Simulation summary

PBE gives ordered PbTe0.5S0.5 (space group #123) a volume per atom of 31.6 A^3/atom.
HSE06@PBE gives InGa5As6 (space group #146) a calculated band gap of 0.93 eV.
rev-vdW-DF2 gives Pb3GeO4 (space group #8) a volumetric mass density of 8.748 g/cc, an average nearest-neighbor distance of 2.125 Å, an a-axis lattice constant of 5.063 Å, a cell length b of 4.921 Å, a unit-cell edge length c of 11.56 Å and a β (conventional cell) of 91.23 deg.
PBE gives KLaZr2O6 (space group #51) ((001) in-plane biaxial strain of +1.5%, no out-of-plane cell relaxation) (remark: doubtful) a hole effective mass (harmonic mean over directions) of 2.446 m_e.
PBE gives θ-TaN (space group #187) (+0.5% biaxial strain parallel to (0001)) a volume per atom of 11.0 A^3/atom. Measurements on unstrained TaN (P-6m2) find a volume of 10.78 Å³/atom (diffraction).
LDA gives RbYAl8 (space group #12) an a-axis lattice constant of 11.98 Å, a cell length b of 4.350 Å, a unit-cell edge length c of 8.549 Å, a volumetric mass density of 3.124 g/cc, an average nearest-neighbor distance of 2.713 Å and a β (conventional cell) of 111.3 deg.
HSE06@PBE gives RbAgO (space group #139) (I4/mmm starting geometry) a calculated band gap of 2.98 eV.
r2SCAN gives InGa5N6 (space group #8) (+1% axial strain in the [001] direction) an a-axis lattice constant of 16.90 Å, a cell length b of 3.235 Å, a unit-cell edge length c of 5.333 Å, a volumetric mass density of 6.236 g/cc, an average nearest-neighbor distance of 1.963 Å and a shortest N–X distance (X in the first shell) of 1.912 Å.
EAM (force field) predicts that Co2NiAg (space group Pmm2) (remark: without LO-TO splitting) has an ω_max(Γ) of 267 1/cm.
r²SCAN+rVV10 gives TiNbRu2 (space group Fm-3m) (remark: doubtful) an electronic density of states near the Fermi level (within about 0.2 eV) of 0.771 states/eV per atom.
PBEsol predicts that Ca3MnO4 (space group #123) (remark: not the ground state) has a bulk modulus K of 122 GPa.
SevenNet-l3i5 (machine-learned potential) predicts that an ultrathin sheet of NbS2 has a wavenumber of the lowest-lying optical phonon at the Brillouin zone centre (negative if imaginary) of 216.4 1/cm.